DFT results

Pb2SnZr3O9 in P-3m1 was studied in DFT-r2SCAN, where its volume equals 14.5 Å³ per atom.
PbSnAs2 in R3m was studied in PBEsol+D3(BJ) (remark: doubtful: it includes the strain energy of another functional's geometry), where its formation energy equals 0.17 eV per atom.
Within DFT-PBE, HfNb3S4O4 in Cmmm is found to have a formation energy of -1.79 eV per atom.
Measurements on GaSe (R3m) find a band gap of 2.0 eV. Within GW (G₀W₀@PBEsol), γ-GaSe in R3m is found to have a computed band gap of 1.68 eV.
Within DFT-PBE, GaAl3O6 in Cm (+2% strain applied along the [100] axis) is found to have a longest distance from O to its first shell of neighbours of 2.082 Å and a mean transverse strain of -0.546 %.
Within PET-MAD-S 1.6 (machine-learned potential), a sheet of CdI2 is found to have a formation energy of -0.86 eV per atom.
HfMoCSi in R3m was studied in DFT-r2SCAN, where its density of states within about 0.2 eV of the Fermi level equals 0.298 states/eV per atom and its mean Fermi velocity equals 3.603 10⁵ m/s.
Within DFT-r2SCAN, Al2PAs in R3m is found to have a hole mass (harmonic mean over directions) of 0.307 m_e.